Computed values

compound, space group, system, method, volume per atom [Å³/atom], lab value
tetragonal Zn2GeO4, I-42m, -, AM05, 13.2, Zn2GeO4 (R-3): volume 13.41 Å³/atom (diffraction)
rhombohedral Sn3Ge6Si, R3m, -, DFT-HSE06, 26.1, -
orthorhombic MoP2, Cmc21, under biaxial strain of -2% in the (100) plane, DFT (LDA), 13.9, -
SnGe4SSe4, R3m, -, DFT-PBEsol, 22.3, -
monoclinic Li3NaB2F10, C2/m, -, DFT-PBEsol, 11.0, -
orthorhombic LuMgNO, Pmma, -, DFT-PBEsol, 13.5, -
rhombohedral PtAlS2, R-3m, -, PET-OMAD-S (machine-learned potential), 17.5, -
D022 Pt3V, -, under biaxial strain of +3% in the (100) plane, DFT-PBEsol, 14.8, unstrained Pt3V (I4/mmm): volume 14.58 Å³/atom (diffraction)
trigonal LaMg2As2, P-3m1, -, AM05, 23.6, -
monoclinic Ga2Cu2Se3S, C2, 4 GPa, r2SCAN+rVV10, 19.7, -
CsCl-type AlFe, -, -, HSEsol, 11.2, volume 12.32 Å³/atom (diffraction)
rhombohedral AlGa3BSb5, R3m, -, PET-MAD-S 1.6 (machine-learned potential), 26.8, -